When vacancy-ordered double perovskite cesium hafnium chloride is calculated with MACE-MPA-0 (machine-learned potential), the formation energy is -2.17 eV/atom.
We ran MS2 on Sc2GaAl2N5 [R-3m] and found that its calculated band gap is 0.97 eV.
When Ru₂Ni₄Al₃Ge₃ [I4/mmm] is calculated with SOGGA (remark: doubtful: the cell and its end members may not have kept one structure), the energy of mixing from RuNi2Al3 and RuNi2Ge3 in the P4/mmm structure is -26.95 meV/atom.
When KAlS₂ [I-42d] is calculated with MN15-L (remark: doubtful), the hole mass (harmonic mean over directions) is 1.670 m_e.
When Sc2PN [R-3m] is calculated with LDA, the volume is 13.9 Å³/atom.
We ran TPSS on SiC [C2/m] (-2.4% uniaxial strain along [100]) and found that its volume is 10.7 Å³/atom. In experiments on unstrained SiC (R3m), the volume is 10.33 Å³/atom (diffraction).
We ran PBEsol on matlockite-type BaFCl [P4/nmm] (sheared by +2.4% between the [001] and [110] axes) and found that its lowest optical phonon at the zone centre (negative if imaginary) is 80.22 cm⁻¹, its mean electronic relative permittivity is 3.068 and its long-wavelength refractive index (mean over directions) is 1.752. Experimentally, unstrained BaFCl (tetragonal, P4/nmm) has a refractive index of 1.64 (single value).
When TaRuZnNi [Pmmm] is calculated with PBEsol, the lowest optical phonon at the zone centre (negative if imaginary) is 132.6 cm⁻¹, the electron-phonon coupling constant λ is 0.325 and the electrons' mean free path at 300 K is 5.987 nm.
When MgZn3S2Te2 [Pm] is calculated with r2SCAN, the formation energy is -0.82 eV/atom.
We ran r2SCAN+D3(BJ) on BeAg2TiSe4 [I-42m] (on the lattice of BeAg2TiS4) (remark: doubtful) and found that its mean electronic relative permittivity is 9.389 and its long-wavelength refractive index (mean over directions) is 3.064.
We ran PBEsol on Y₃Fe₂Cd [P4/mmm] and found that its density is 6.552 g/cm³, its mean distance to the nearest neighbour is 2.949 Å, its lattice constant a is 3.394 Å, its lattice constant c is 10.80 Å and its mean distance from the Cd site to its 14 nearest neighbours is 3.350 Å.
We ran rVV10 on Sb₂N₂TeSe [P-1] and found that its hole mass (harmonic mean over directions) is 0.246 m_e and its highest zone-centre vibration of the computed cell is 2295 cm⁻¹.
We ran DD-PBE0 on BaSrInAsO6 [F-43m] and found that its calculated smallest direct gap is 2.493 eV.
We ran r2SCAN+D3(BJ) on CdZn₃S₃Se [Pmm2] and found that its calculated band gap is 2.02 eV.
We ran mBEEF on ZrNbAl4 [P6/mmm] and found that its density of states within about 0.4 eV of the Fermi level is 0.707 states/eV per atom.
When ordered Mg₀.₇₅Hg₀.₂₅O [Pmmm] is calculated with r2SCAN, the density is 6.466 g/cm³, the mean distance to the nearest neighbour is 2.120 Å, the lattice constant a is 3.094 Å, the lattice constant b is 4.385 Å, the lattice constant c is 6.388 Å and the mean distance from the Hg site to its 6 nearest neighbours is 2.339 Å.